With the study of adsorption in HSE06+D4 (starting from r²SCAN+rVV10's structures), we obtain for a (101)-oriented surface of BiInTe3 (space group P2_1/m) an E_ads of CO (HSE06+D4) of -0.17 eV.
Calculations on a neutral O vacancy defect in cubic CaSiO3 perovskite (O-rich) with DFT-r2SCAN yield a ΔE_f of 6.6 eV.
With DFT-r2SCAN, we obtain for InAlN2 (space group Pna2_1) an E_form of the lowest-energy stoichiometric antisite pair of 0.68 eV.
Calculations on a (001)-oriented surface of Pd4SiAs (space group Pnma) with DFT-r2SCAN yield a vacuum work function of 4.8 eV.
With r²SCANh, we obtain for Bi7Cd16ScSb8O48 (space group R3) a net magnetic moment μ of 0.0 μB/atom.
With DFT-r2SCAN, we obtain for TlSrVO4 (space group P2_12_12_1) a calculated density of 6.08 g/cm³, an energy relative to the most stable decomposition products of -10 meV/atom and a cohesive energy per atom of 5.43 eV/atom.
With DFT-HSE06, we obtain for Zn2FeSbO6 (space group R3) a net magnetic moment μ of 0.0 μB/atom.
With DFT-HSE06, we obtain for Na3LiTeO5 (space group P-1) a calculated E_g of 4.3 eV.
With HSE06+D3, we obtain for a neutral S vacancy in Sr2Bi2S5 (space group P-3m1) (S-rich) a ΔE_f of 2.1 eV.
Calculations on a (111)-oriented surface of Sc11Ru4 (space group Fm-3m) with DFT-r2SCAN yield a surface energy of 1.4 J m⁻².
Calculations on CoGa2O4 (space group Fd-3m) with DFT-r2SCAN yield an incompressibility of 198 GPa.
Calculations on a (101)-oriented surface of Hg2GeTe4 (space group I-42m) with r²SCAN+rVV10 yield a surface energy of 0.3 J m⁻².
With DFT-HSE06, we obtain for ScTaO4 (space group I4_1md) a calculated E_g of 4.8 eV.
With r²SCAN+rVV10, we obtain for TmTe5 (space group Cmcm) an elongation of the crystal's equilibrium form of 1.34, a flatness of the crystal's equilibrium form of 2.19, a percentage area of the main crystallographic form in the equilibrium habit of 45 %, an area-weighted mean surface energy from the Wulff construction of 0.26 J m⁻², a nanoparticle formation energy (size 5 nm) of -0.518 eV/atom and a Wadell sphericity of the Wulff polyhedron of 0.79.
Calculations on RbNdTe2 (space group R-3m) with r²SCAN+rVV10 (remark: no self-trapped carrier was found) yield a hole self-trapping energy of 0.00 eV.
With DFT-r2SCAN, we obtain for NiAs-type NiTe (space group P63/mmc) a calculated density of 8.33 g/cm³, an energy relative to the most stable decomposition products of 47 meV/atom, a cohesive energy per atom of 3.60 eV/atom and a density of states at the Fermi energy of 0.61 per eV per atom. In experiments on NiTe (P63/mmc), the density is 8.47 g/cm³ (imgreite, calculated from X-ray cell) and the cohesive energy is 660 kJ/mol (heats of formation).
With r²SCAN+rVV10, we obtain for pyrolusite (MnO2) a calculated min. direct gap of 1.06 eV. When MnO2 (P42/mnm) is measured, the band gap is 0.25 eV (pyrolusite).
Calculations on Mg14CdSn (space group P-6m2) with DFT-r2SCAN yield a relative area of the {0001} form in the equilibrium morphology of 25.9 %.
Calculations on 2H-MoTe2 (space group P63/mmc) (no spin) with DFT-r2SCAN yield a formation energy per atom of -0.3 eV/atom. Experiment gives MoTe2 (P21/m) a formation enthalpy of -84 kJ/mol (powder, 298.15 K, quoted from O'Hare and Hope).
With r²SCAN+rVV10, we obtain for YAgW2O8 (space group C2/m) a net magnetic moment μ of 0.0 μB/atom.
With DFT-r2SCAN, we obtain for a dilute solid solution of silicon in V12Al3C8 (space group P6_3/mcm) an E_sol(Si_C) of 2.78 eV, a solution energy of Si on the C site at saturation of 3.96 eV and a Si_C defect relaxation volume ΔV_rel of 10.2 Å^3.
With DFT-r2SCAN, we obtain for the (001) surface of ZnAs (space group Pbca) a surface energy of 0.5 J m⁻².
Calculations on Mg5Te4S (space group I-4m2) with an optimally tuned hybrid with spin-orbit coupling yield a calculated E_g of 3.7 eV.
Calculations on a neutral Sb vacancy defect in InSbS3 (space group Pnma) with r²SCAN+rVV10 yield a vacancy-induced change in total magnetic moment of 1 μB.